Computed values

Formula  Symmetry  Case  experiment  Functional  Remark  Result
orthorhombic Pb$_{3}$S$_{2}$Se  Immm, No. 71  (100) slab, 8.4 Å film  -  r²SCAN  -  E$_{vac}$ − E$_{CBM}$ 3.21 eV
Mg5Ag4Cu  P4/mmm  -  -  PET-OMat-S (machine-learned potential)  -  stiffness matrix element C44 49.60 GPa; ν (Hill average) 0.300; polycrystalline longitudinal sound velocity 4.220 km s⁻¹; transverse elastic wave velocity in the polycrystal 2.256 km s⁻¹; Debye temperature from elastic constants 286.6 K
trigonal ScIn$_{4}$GaN$_{6}$  P3, No. 143  Pb atom occupying an In lattice site (site 1 of 2), 1 in 12  -  vdW-DF2  -  theoretical largest gap near E$_{F}$ 0.631 eV; theoretical HOMO-LUMO gap 0.000 eV
rhombohedral ScSiSe$_{3}$  R$\bar{3}$, No. 148  2D form, 4 layers  -  r2SCAN+D3(BJ)  -  E$_{vac}$ − E$_{CBM}$ 4.88 eV
tetragonal AgAuGa$_{2}$Se$_{4}$  I$\bar{4}$, No. 82  Si atom occupying a Ga lattice site (site 1 of 2), 1 in 10  -  HSE06  -  ΔE$_{sub}$ 2.02 eV
tetragonal NaBiTi$_{2}$O$_{6}$  P4mm, No. 99  Ge atom occupying a Bi lattice site, 1 in 4  undoped NaBiTi2O6 (alloy, R3c): band gap 3.26 eV (diffuse reflectance)  DD-r2SCANH  -  theoretical largest gap near E$_{F}$ 2.832 eV; theoretical HOMO-LUMO gap 2.832 eV; total magnetic moment per cell 1 Bohr magnetons; maximum local spin moment 0.210 Bohr magnetons
trigonal La$_{9}$Al$_{3}$N$_{2}$  P$\bar{3}$m1, No. 164  Cd atom occupying an Al lattice site (site 2 of 2), 1 in 6  -  r2SCAN+SOC  doubtful: it includes the strain energy of another functional's geometry  ΔE$_{sub}$ 0.17 eV
Au$_{2}$Zn$_{2}$Al  -  (010)-oriented slab, about 14 Å thick (on the ordered crystal's own axes)  -  WC  -  D(E) averaged from about 0.2 eV below to about 0.2 eV above E$_{F}$ 0.355 states/eV per atom
tetragonal RuCo$_{2}$CuAl$_{4}$  I4/mmm, No. 139  (100) slab, 3.9 Å film  -  PBEsol  -  electron work function 4.84 eV
monoclinic Ba$_{2}$Bi$_{2}$O$_{2}$Te$_{3}$  C2/m, No. 12  (010) slab, 4.3 Å film  -  r2SCAN+D3(BJ)  -  E$_{vac}$ − E$_{CBM}$ 2.75 eV
tetragonal MoRh$_{4}$  I4/mmm, No. 139  -  -  vdW-DF-cx  -  average volume per atom 14.0 Å3/atom
monoclinic Si$_{7}$C$_{3}$  Cm, No. 8  -  -  PBEsol  -  D(E) averaged from about 0.4 eV below to about 0.4 eV above E$_{F}$ 0.166 states/eV per atom
tetragonal Ni$_{5}$Cu  P4/mmm, No. 123  -  -  r²SCAN  -  enthalpy of formation 0.02 eV atom⁻¹
monoclinic YbHO$_{2}$  P2$_{1}$/m, No. 11  -  -  HSE06  -  average volume per atom 10.3 Å3/atom
orthorhombic Rb$_{2}$PdSSe  Cmc2$_{1}$, No. 36  -  -  MS-PBEl  doubtful  directional harmonic mean hole mass ⟨1/m$_{h}$*⟩⁻¹ 1.472 m_0
tetragonal V$_{8}$Pt  I4/mmm, No. 139  -  -  PBEsol  -  enthalpy of formation -0.21 eV atom⁻¹
TiRhCu  I4mm  (110) surface, 8.9 Å film  -  HSE03  doubtful: it includes the strain energy of another functional's geometry  surface formation energy 1.97 J/m²
monoclinic Co$_{2}$Pt$_{2}$Ni$_{3}$  C2/m, No. 12  -  -  EAM (force field)  -  average volume per atom 12.0 Å3/atom
monoclinic ordered SrCaMg$_{0.5}$Cd$_{0.5}$P$_{2}$  Cm, No. 8  -  -  PBEsol  doubtful  mean electronic dielectric constant ε$_{∞}$ 9.036; directionally averaged long-wavelength refractive index 3.006
monoclinic Y$_{4}$PSe$_{2}$S  P2/m, No. 10  -  -  r²SCAN  -  D(E) averaged from about 0.4 eV below to about 0.4 eV above E$_{F}$ 0.363 states/eV per atom
Sc3N2  R-3m  -  -  PBEsol  -  D(E) averaged from about 0.4 eV below to about 0.4 eV above E$_{F}$ 0.576 states/eV per atom
orthorhombic ErSeO$_{3}$Cl  Pnma, No. 62  (010) slab, 10.4 Å film  -  HSE06  -  net spin moment 0.50 μ_B/atom
tetragonal CeOsSi$_{3}$  I4mm, No. 107  -  -  r2SCAN+rVV10  -  D(E) averaged from about 0.2 eV below to about 0.2 eV above E$_{F}$ 0.659 states/eV per atom
monoclinic Y$_{3}$Ag$_{4}$InS$_{8}$  C2/m, No. 12  Hg atom occupying an Ag lattice site (site 1 of 3), 1 in 8  -  PBEsol  -  a-axis lattice constant 13.83 angstrom; unit-cell parameter b 7.997 angstrom; c-axis lattice parameter 8.767 angstrom; doped-site bond distance d$_{avg}$, averaged over the 2 nearest neighbours 2.376 angstrom; ΔV$_{atom}$/V$_{atom}$ 0.714 %